Simulation summary

When Ge1 Si1 W1(110) [I4mm] (d_slab = 9.2 Å) is calculated with DFT (PBEsol), the vacuum work function is 4.44 eV.

We ran DFT (PBEsol) on Si6 Ta1 W2(100) [C2/m] (d_slab = 11.9 Å) and found that its vacuum work function is 4.33 eV.

We ran WC on orthorhombic PdSi(100) (d_slab = 5.5 Å) (remark: doubtful) and found that its N(E) within ~0.2 eV of EF is 0.417 states/eV per atom.

When ordered MgSn0.5Si0.5N2(100) [I-4] (d_slab = 9.4 Å) is calculated with DFT-LDA, the EA is 5.43 eV.

When a carbon substitutional on nitrogen (C_N) (next to 3 Sc and 3 Y) in Al1 N3 Sc1 Y1 [P3m1] (1 out of 12) is calculated with PW91, the calculated widest gap in the density of states around EF is 0.224 eV and the calculated HOMO-LUMO energy gap ΔEHL is 0.000 eV.

When a neutral Se-on-S antisite in MoSSe [P-6m2] (under +2% of biaxial strain in the (0001) plane, 24-atom cell) is calculated with DFT-LDA, the calculated widest gap in the density of states around EF is 0.488 eV and the calculated HOMO-LUMO energy gap ΔEHL is 0.488 eV. In experiments on MoSSe (P3m1), the band gap is 1.96 eV (film, 1 layer, 13 K, scanning tunnelling spectroscopy).

We ran vdW-DF on HfZrNbN3 [I4mm] and found that its N(E) within ~0.4 eV of EF is 0.334 states/eV per atom.

We ran DFT (PBEsol) on a sheet of ordered HfSe0.5S1.5 and found that its EA is 5.28 eV.

We ran DFT (PBEsol) on a neutral germanium antisite on the silicon site (Ge_Si) (site 2 of 2) in Ge1 N4 Si2 [Cc] (calculated in a cell of 28 atoms) and found that its mean outward displacement of first-shell atoms from the defect site is 0.094 Å and its largest displacement magnitude among host-lattice atoms is 0.099 Å.

We ran PBE0@PBE on chalcopyrite ZnGeP2 [I-42d] and found that its calculated Eg is 2.49 eV. As measured, ZnGeP2 (I-42d) has a band gap of 2.0 eV (single crystal, absorption edge and electroreflectance).

We ran DFT (PBEsol) on a cadmium substitutional on silver (Cd_Ag) in Ag1 As2 Pt1 Sr2 [P-6m2] (1 out of 4) (remark: doubtful) and found that its N(E) within ~0.4 eV of EF is 0.266 states/eV per atom.

We ran rev-vdW-DF2 on a sheet of 2H-MoTe2 [P63/mmc] (2L) and found that its ionization potential (IP) is 5.01 eV. In the lab, MoTe2 (P63/mmc) shows an ionisation energy of 4.9 eV ((0001) face, photoemission).

When a nitrogen substitutional on oxygen (N_O) in ordered Mg0.5Zn0.5O [R-3m] (1 out of 14) is calculated with DFT (PBEsol), the a is 3.013 Å, the cell length c is 14.61 Å, the mean dopant-site bond length (CN = 6) is 2.110 Å and the volume change per atom is 0.406 %.

We ran DFT (PBE) on a sheet of Pb3 S2 Se2 Sn1 and found that its calculated Eg is 1.43 eV.

When ordered PbS0.25Se0.25Te0.5(010) [C2/m] (d_slab = 4.4 Å) is calculated with DFT (PBEsol), the specific surface energy is 0.26 J/m^2.

When a neutral lanthanum monovacancy (V_La) in La1 Pd5 [P6/mmm] (calculated in a cell of 36 atoms) is calculated with DFT (PBE), the N(E) within ~0.4 eV of EF is 0.846 states/eV per atom.

When a neutral indium antisite on the gallium site (In_Ga) in ordered In0.25Ga0.25Al0.5N [I-4] (40-site supercell, all Δμ = 0 relative to the elemental phases) is calculated with DFT-LDA, the energy of formation is 1.31 eV.

We ran HSE06 hybrid DFT on ordered Mg0.5Zn0.5Al4HfN6 [Cm] and found that its calculated Eg is 4.81 eV.

We ran DFT (PBEsol) on Hg substituting for In in InGaAlAs3 [Pmm2] (1 in 4) and found that its calculated HOMO-LUMO energy gap ΔEHL is 0.000 eV.

We ran MACE-MPA-0 (machine-learned potential) on a neutral silicon monovacancy (V_Si) (site 2 of 2) in ordered Ge0.5Si2.5N4 [I-4] (28-site supercell, all Δμ = 0 relative to the elemental phases) and found that its energy of formation is 9.44 eV.

When a zinc substitutional on aluminum (Zn_Al) in Al2 Fe1 Ir1 [Fm-3m] (with 25% zinc) is calculated with DFT (PBEsol), the a is 5.860 Å, the mean dopant-site bond length (CN = 8) is 2.542 Å and the volume change per atom is 0.704 %.

When NiAs-type CrTe(10-10) (d_slab = 7.0 Å) is calculated with r2SCAN meta-GGA, the calculated Eg is 0.00 eV. Experiment gives bulk CrTe (B8_1 (NiAs type), P63/mmc) a band gap of 0 eV (metallic, no gap).

We ran PET-OMat-S (machine-learned potential) on a neutral W-on-Hf antisite (site 2 of 2) in Hf2ZrW3N6 [P-6] (36-atom cell, from the pure elements) and found that its energy of formation is 3.51 eV.

We ran DFT (PBE) on a phosphorus substitutional on oxygen (P_O) (next to 2 Al and 1 Sn) in Al2 Ga2 O8 Sn1 [C2/m] (with 4.17% phosphorus) and found that its maximum spin magnetic moment on a single atom is 0.352 μ_B.

When a neutral N vacancy (next to 4 Ga) in Ga2AlN3 [P63mc] (48-atom cell) is calculated with HSEsol, the calculated widest gap in the density of states around EF is 2.196 eV and the calculated HOMO-LUMO energy gap ΔEHL is 0.000 eV. As measured, Ga2AlN3 (alloy, P63mc) has a band gap of 4.09 eV (film, photoluminescence peak).

When a neutral thorium monovacancy (V_Th) in I2 Te2 Th1 [C2/m] (calculated in a cell of 30 atoms) is calculated with r2SCAN meta-GGA, the calculated widest gap in the density of states around EF is 0.971 eV and the calculated HOMO-LUMO energy gap ΔEHL is 0.174 eV.

When As1 Br1 Mg2 [P-6m2] is calculated with DFT (PBEsol), the a is 4.670 Å, the cell length c is 5.430 Å, the ρ is 3.294 g/cm^3, the nearest-neighbor distance averaged over all atoms is 2.696 Å and the average distance between As and its 5 nearest neighbours is 2.704 Å.

We ran DFT (PBEsol) on ordered GaP0.5As0.5(100) [P-4m2] (d_slab = 17.7 Å) and found that its EA is 4.22 eV.

When ordered Sc0.5In0.5N(010) [Pmmn] (d_slab = 4.6 Å) is calculated with SevenNet-0 (machine-learned potential), the specific surface energy is 0.71 J/m^2.

We ran r2SCAN meta-GGA on a phosphorus substitutional on nitrogen (P_N) (site 6 of 6) in Al1 Ga3 In2 N6 [P3m1] (1 out of 24) and found that its a is 3.312 Å, its cell length c is 16.30 Å, its mean dopant-site bond length (CN = 4) is 2.213 Å and its volume change per atom is 2.713 %.

We ran PBE+rVV10L on B1 Ni2(101) [I4/mcm] (d_slab = 8.1 Å) and found that its vacuum work function is 4.92 eV.

We ran MACE-MPA-0 (machine-learned potential) on a tin substitutional on titanium (Sn_Ti) in C1 Hf1 N2 Ti2 [I4/mmm] (1 out of 10) and found that its substitution energy is 5.52 eV.